sodium bismuth disulfide (NaBiS₂) [R3̄m], (0001) in-plane biaxial strain of +2.25% | DFT-PBE | volume 25.1 Å³ per atom
β-Zn2P2O7 [C2/m] | MACE-MPA-0 (machine-learned potential) | volume 11.2 Å³ per atom [measured: Zn2P2O7 (C2/c): volume 11.02 Å³/atom (350 K, diffraction)]
Al₂In₂BiAs₂Sb [Pmm2] | DFT (LDA) | volume 28.4 Å³ per atom
FeAlNAs [P3m1] | PET-OMat-S (machine-learned potential) (remark: not the ground state) | volume 15.8 Å³ per atom
TiLi₂Al [Fm3̄m] | DFT-r2SCAN | volume 14.7 Å³ per atom
MnCoSeTe [P3m1], +0.5% uniaxial deformation along [0001] | PET-OMat-S (machine-learned potential) | volume 18.3 Å³ per atom
Co₄NiGe [P6̄m2], at 5 gigapascals | DFT-r2SCAN | volume 11.0 Å³ per atom
ordered Sn₀.₁₂₅Ge₀.₁₂₅Si₀.₇₅ [P1], P1 site ordering, fraction of unlike pairs = 67% | PET-OMat-S (machine-learned potential) | volume 22.4 Å³ per atom
titanium(IV) oxide (TiO₂) [P4₂/nmc] | DFT-PBEsol | volume 9.7 Å³ per atom [measured: TiO2 (P42/mnm): volume 10.38 Å³/atom (diffraction)]
hafnium(IV) telluride (HfTe₂) [P6₃/mmc] | DFT (LDA) | volume 28.5 Å³ per atom
ordered Ge₀.₇₅Si₀.₂₅ [P3m1], (0001) in-plane biaxial strain of +1.5% | DFT-PBEsol | volume 22.7 Å³ per atom
Sc₂InGaO₆ [R3] | DFT-PBEsol | volume 11.4 Å³ per atom
K2SnGeCl6 [Pm] | LAK | volume 29.8 Å³ per atom
KNbO3 [P4mm], -1% uniaxial strain along [100] | DFT-PBEsol | volume 12.7 Å³ per atom [measured: unstrained KNbO3 (P4mm): volume 12.98 Å³/atom (diffraction)]
Ba2PbSb2 [Cmc21] | DFT (LDA) | volume 36.8 Å³ per atom
MgCdSn₂O₄ [Pm], at 8 gigapascals | MACE-MPA-0+D3(BJ) (machine-learned potential) | volume 14.6 Å³ per atom